Calculated properties

* monoclinic Sb$_2$SeTe$_2$ (P2$_1$/m, monoclinic), 2D slab, 2 layers: r2SCAN+D3(BJ) VBM depth below vacuum 5.02 eV
* monoclinic calcium metavanadate (CaV$_2$O$_6$) (C2/c, monoclinic), (001) slab, 11.1 Å film: DFT (PBEsol) VBM depth below vacuum 6.83 eV
* cubic zirconium disulfide (ZrS$_2$) (Fd-3m, cubic), (001) slab, 7.7 Å film: MS-B86bl VBM depth below vacuum 5.74 eV [experiment: ZrS2 (P-3m1): ionisation energy = 6.9 eV (single crystal, (001) face, photoemission threshold)]
* hexagonal manganese selenide (MnSe) (P6$_3$mc, hexagonal), (10-10) slab, 10.8 Å film: SCAN+rVV10 (remark: not the ground state) VBM depth below vacuum 4.85 eV
* monoclinic SnGeSe$_2$ (P2$_1$/m, monoclinic), 2D slab, 1 layer: r2SCAN+rVV10 VBM depth below vacuum 4.76 eV
* trigonal Cd$_3$ZnS$_3$Te(11-20) surface (P3m1, trigonal), 10.3 Å film: r2SCAN meta-GGA VBM depth below vacuum 5.59 eV
* monoclinic Be$_2$ZnSe$_3$(010) surface (Cc, monoclinic), 5.6 Å film: optB86b-vdW VBM depth below vacuum 5.99 eV
* monoclinic CsCaMnCl$_6$(100) surface (C2, monoclinic), 13.8 Å film: r2SCAN meta-GGA VBM depth below vacuum 7.04 eV
* tetragonal PbB$_2$Se$_4$(100) surface (I422, tetragonal), 14.8 Å film: DFT-LDA VBM depth below vacuum 5.73 eV
* Bi4Sb2S2Te7 (P1), sheet, 1 layer: r2SCAN+D3(BJ) (remark: doubtful) VBM depth below vacuum 5.65 eV
* triclinic Bi$_3$Sb$_3$S$_2$Te$_7$ (P1, triclinic), 2D slab, 2 layers: DFT-LDA (remark: doubtful) VBM depth below vacuum 5.03 eV
* Bi$_3$SbS$_6$, (110)-oriented film, about 8 Å thick (on the ordered crystal's own axes), with Se for the outermost S: HSE06 hybrid DFT VBM depth below vacuum 5.52 eV
* gadolinium oxide (Gd$_2$O$_3$), (11-20)-oriented film, about 7 Å thick, with La for the outermost Gd: r2SCAN meta-GGA VBM depth below vacuum 3.73 eV
* K2CuIrH6 (P-3m1), (11-20) surface, 11.3 Å film: HSEsol VBM depth below vacuum 4.34 eV
* monoclinic Bi$_2$Sb$_2$STe$_5$ (P2/m, monoclinic), 2D slab, 2 layers: DFT-LDA VBM depth below vacuum 5.06 eV
* monoclinic HfPt$_4$S$_4$Se$_6$ (C2/m, monoclinic), 2D slab, 1 layer: r2SCAN+D3(BJ) VBM depth below vacuum 5.94 eV